Calculated properties

Q: What does HSE06@PBE give for Li2HfWO6 in C2?
A: The calculated VBM–CBM gap is 5.27 eV.

Task: estimate the PBE result for the (010) surface of TaNbP4 in Cm (4.9 Å film).
Answer: calculated VBM–CBM gap 0.00 eV

Q: What does rev-vdW-DF2 give for η-Hf3N2 (11-20) in R-3m (t_film = 6.4 Å)?
A: The calculated VBM–CBM gap is 0.00 eV.

Task: estimate the PBEsol result for the (001) surface of anatase HfO2 in I41/amd (10.5 Å film).
Answer: calculated VBM–CBM gap 3.58 eV
In experiments on bulk HfO2 (monoclinic, P21/c), the band gap is 5.8 eV.

Q: What does HSE06@PBE give for GaAlSb2 in P3m1?
A: The calculated VBM–CBM gap is 0.76 eV.

Task: estimate the PBE+D3(BJ) result for a freestanding sheet of 3R-GaSe (2-layer-thick film).
Answer: calculated VBM–CBM gap 1.50 eV
In the lab, GaSe (R3m) shows a band gap of 3.5 eV (film, doped, 1 layer, 77 K, Scanning tunnelling spectroscopy).

Q: What does HSE06@PBE give for InBN2 in P3m1?
A: The calculated VBM–CBM gap is 1.88 eV.

Task: estimate the HSEsol result for RbAgHfTe3 (010) in P2_1/m (t_film = 8.3 Å).
Answer: calculated VBM–CBM gap 1.81 eV

Q: What does PBE give for Sc5InN6 in C2/m?
A: The calculated VBM–CBM gap is 0.72 eV.

Q: What does PBEsol give for Ta2As3P in Cm?
A: The calculated VBM–CBM gap is 0.00 eV.

Task: estimate the HSE06 result for SnGe3 in P3m1.
Answer: calculated VBM–CBM gap 0.00 eV

Task: estimate the PBEsol result for Au6Cu (11-20) in R-3m (t_film = 5.8 Å).
Answer: calculated VBM–CBM gap 0.00 eV

Q: What does RPBE give for Lu3TaO7 in Cmcm?
A: The calculated VBM–CBM gap is 3.27 eV.

Task: estimate the HSE06@PBE result for TlInS2-II (11-20) (t_film = 5.8 Å).
Answer: calculated VBM–CBM gap 1.60 eV
Measurements on bulk TlInS2 (layered, C2/c) find a band gap of 2.28 eV (fundamental absorption edge).

Task: estimate the r2SCAN+D3(BJ) result for In2NP in P3m1.
Answer: calculated VBM–CBM gap 0.00 eV

Q: What does PBE0@PBE give for GaAl2P3 in Imm2?
A: The calculated VBM–CBM gap is 2.94 eV.